LiCdZnInTe4 [I-4], light: lamp, lifetime: 1, gap: HSE06, bands: semilocal, shift: -0.07 by HSE06, with r2SCAN's spin-orbit correction and a shift set by hand (remark: with an input set by hand) -> computed absorber band gap in the cell 1.72 eV
CsCuS [Cmcm], light: 450, lifetime: 1, gap: HSE06, bands: semilocal by HSE06, with r2SCAN's spin-orbit correction -> computed absorber band gap in the cell 2.62 eV
InGaN2 [Pna21], light: sun, lifetime: 1, gap: HSE06, bands: semilocal by HSE06, with r2SCAN's spin-orbit correction -> computed absorber band gap in the cell 1.73 eV [experiment: In0.5Ga0.5N (alloy, wurtzite, P63mc): band gap = 1.75 eV (film, 295 K, optical absorption)]
Ba4As2Te [I-42d], light: 638, lifetime: 1, gap: HSE06, bands: semilocal by HSE06, with r2SCAN's spin-orbit correction -> computed absorber band gap in the cell 1.66 eV
cinnabar-type HgSe [P3221] by HSE06, with r2SCAN's spin-orbit correction -> computed absorber band gap in the cell 1.40 eV [experiment: HgSe (F-43m): band gap = 0.0 eV (zero-gap material)]
In3Te4Br [Cm] by HSE06, with r2SCAN's spin-orbit correction -> computed absorber band gap in the cell 1.21 eV
HgZn3Se3S [Cm], light: lamp, lifetime: 1, gap: HSE06, bands: semilocal by HSE06, with r2SCAN's spin-orbit correction -> computed absorber band gap in the cell 1.72 eV
MgGeAs2 [I-42d], light: sun, lifetime: 1, gap: HSE06, bands: semilocal by HSE06, with r2SCAN's spin-orbit correction -> computed absorber band gap in the cell 1.46 eV